{"formula": "NbP", "sg": "P-6m2", "case": "(11-20) surface, 8.3 Å film", "xc": "PBEsol", "work function [eV]": 3.94}
{"formula": "LaRhGe3(100) slab", "sg": "I4mm", "case": "8.8 Å film", "xc": "vdW-DF-C09", "calculated band gap [eV]": 0.00, "measured": "bulk LaRhGe3 (I4mm): band gap = 0 eV (a metal, no gap)"}
{"formula": "Au2CuSn3", "sg": "P-3m1", "xc": "PET-OMAD-S (machine-learned potential)", "volume [Å³ per atom]": 21.0}
{"formula": "beta-GaS", "sg": "P63/mmc", "case": "sheet, 4 layers", "xc": "PBE+D3(BJ)", "calculated smallest direct gap [eV]": 1.904, "measured": "bulk GaS (hexagonal, P63/mmc): smallest direct gap = 3.05 eV"}
{"formula": "HfTeSe", "sg": "P3m1", "xc": "PBE+D3(BJ)", "remark": "doubtful: the cell and its end members may not have kept one structure", "energy of mixing from HfSe2 and HfTe2 in the P-3m1 structure [meV/atom]": 6.812}
{"formula": "AgCu2Al3", "sg": "P2/m", "xc": "PET-OMAD-S (machine-learned potential)", "bulk modulus [GPa]": 114}
{"formula": "Zr3CN(0001) slab", "sg": "R-3", "case": "15.8 Å film", "xc": "PET-OMat-S (machine-learned potential)", "surface energy [J/m²]": 2.62}
{"formula": "CaZrGa2Pb2(010) slab", "sg": "Amm2", "case": "8.7 Å film", "xc": "LDA", "work function [eV]": 3.66}
{"formula": "Li2NbBiO6", "sg": "R-3", "xc": "HSE06@PBE", "calculated band gap [eV]": 2.68}
{"formula": "CrGeTe2", "case": "(10-10) film, about 11 Å thick (on the ordered crystal's own axes)", "xc": "PBEsol", "magnetic moment [μB per atom]": 1.00}
{"formula": "ZrCoH3", "sg": "Cmcm", "case": "(100) surface, 3.5 Å film", "xc": "PBE", "magnetic moment [μB per atom]": 0.25}
{"formula": "InGaSb2", "sg": "Cm", "case": "Pb substitutional on Ga (6-fold site), 1 in 8", "xc": "r2SCAN+rVV10", "density of states within about 0.4 eV of the Fermi level [states/eV per atom]": 0.383}
{"formula": "Si4CGe3", "sg": "R3m", "case": "Al substituting for Si (site 1 of 4), 6.25% Al", "xc": "r2SCAN", "density of states within about 0.4 eV of the Fermi level [states/eV per atom]": 0.111}
{"formula": "MgZnSSe(11-20) slab", "sg": "P3m1", "case": "8.1 Å film", "xc": "RPBE+D3", "remark": "doubtful: it includes the strain energy of another functional's geometry", "surface energy [J/m²]": 0.46}
{"formula": "SiO2", "sg": "C2", "case": "N substituting for O (site 5 of 5), 1 in 24", "xc": "WC", "net spin moment of the cell [μB]": 1, "largest spin moment on one atom [μB]": 0.701}
{"formula": "Ru2Br3I3", "sg": "Amm2", "case": "Te substitutional on I (site 2 of 2), 16.7% Te", "xc": "PBE+D3(BJ)", "remark": "doubtful", "mean distance from the doped site to its 2 nearest neighbours [Å]": 2.530}
{"formula": "MoReSe4", "sg": "Cm", "case": "sheet, 1 layer", "xc": "r2SCAN", "work function [eV]": 4.47}
{"formula": "Bi3SbTe6", "sg": "Cm", "case": "free-standing 2D crystal, 2 layers", "xc": "HSE06+D3(BJ)", "calculated band gap [eV]": 0.79}
{"formula": "AlBN2", "sg": "R3m", "xc": "PBEsol", "volume [Å³ per atom]": 8.2}
{"formula": "t-zirconia(100) slab", "case": "9.1 Å film", "xc": "LDA", "calculated smallest direct gap [eV]": 2.863, "measured": "ZrO2 (tetragonal, P42/nmc): smallest direct gap = 5.87 eV (film, nanostructure, 5 nm layers in Al2O3 nanolaminate, Al2O3 absorption subtracted, optical transmission and reflection)"}
{"formula": "YSc2In2N5(010) slab", "sg": "Imm2", "case": "6.9 Å film", "xc": "r2SCAN", "ionization energy [eV]": 4.01}
{"formula": "MoSi(001) slab", "sg": "P213", "case": "7.3 Å film", "xc": "r2SCAN", "remark": "doubtful: it includes the strain energy of another functional's geometry", "surface energy [J/m²]": 2.26}
{"formula": "GaSb", "case": "(110) film, about 9 Å thick, with P for the outermost Sb", "xc": "HSE06@PBE", "calculated smallest direct gap [eV]": 0.851}
{"formula": "fluorite-type lead fluoride(111) slab", "case": "6.9 Å film", "xc": "PET-MAD-S 1.6 (machine-learned potential)", "surface energy [J/m²]": 0.26}